formula  symmetry  system  functional  remark  cell volume per atom [Å³ per atom]  measured
Al2GaBAs4  Pmm2  -  PET-OMAD-S (machine-learned potential)  -  20  -
ordered Mg<sub>0.25</sub>Zn<sub>0.75</sub>Se<sub>0.25</sub>S<sub>0.25</sub>Te<sub>0.5</sub>  Pm  -  MACE-MPA-0 (machine-learned potential)  -  27  -
AgCuF6  R-3  -  SevenNet-l3i5 (machine-learned potential)  doubtful: it relaxed to a cell whose proportions differ from the given one's by over 8%  15  -
In<sub>2</sub>CuSn  Pm  -  rev-vdW-DF2  -  23  -
indium monoselenide  I4/mmm  -  r²SCAN  -  33  -
ordered Rb<sub>0.5</sub>K<sub>1.5</sub>NaP  P3m1  -  HSE06  -  31  -
ZnInGaS<sub>4</sub>  I-4  -  r2SCAN+D4  -  22  -
SnSi<sub>5</sub>  Imm2  -  PBEsol  -  22  -
B2NAs  Pmn21  -  MACE-MPA-0 (machine-learned potential)  doubtful: it relaxed to a cell whose proportions differ from the given one's by over 8%  10  -
Co2NiSi3P6  C2  +2.4% biaxial strain in the (010) plane  LDA  -  16  -
barium cyanamide  R-3m  -  HSE06  -  20  -
CoMn3Ni4  P4/mmm  -  MEAM (force field)  not the ground state  12  -
WAlO<sub>4</sub>  C2/m  -  HISS  -  10  volume 9.78 Å³/atom (diffraction)
RaMgPH  P3m1  -0.5% biaxial strain in the (0001) plane  rVV10+SOC  -  23  -
SrPdSb  P-6m2  -  MACE-MPA-0 (machine-learned potential)  -  27  -
Mg<sub>3</sub>YPd<sub>4</sub>  P4/mmm  -  PET-OMAD-S (machine-learned potential)  -  17  -
ordered Rb<sub>0.5</sub>K<sub>0.5</sub>AsF<sub>4</sub>  C2  -  PBEsol  -  18  -
AlB2-type HfB2  P6/mmm  +1% uniaxial strain along [1-100]  PBEsol  -  10  unstrained HfB2 (P6/mmm): volume 9.90 Å³/atom (diffraction)
ordered In<sub>0.4</sub>Al<sub>0.6</sub>N  I-4m2  -  r2SCAN0  -  12  -
Mg<sub>4</sub>CuAl  I422  -  r²SCAN  -  19  -
ordered CdPbS<sub>0.5</sub>SeTe<sub>0.5</sub>  Amm2  -  PET-OMat-S (machine-learned potential)  -  36  -
LuScSi  I4/mmm  -  PBEsol  -  21  -
Ba<sub>3</sub>Sc<sub>2</sub>ZrO<sub>9</sub>  P-3m1  ε<sub>biax</sub> = +3% in the (11-20) plane  MACE-MPA-0 (machine-learned potential)  -  16  -
In<sub>3</sub>BN<sub>2</sub>P<sub>2</sub>  P-4m2  -  r²SCAN  -  17  -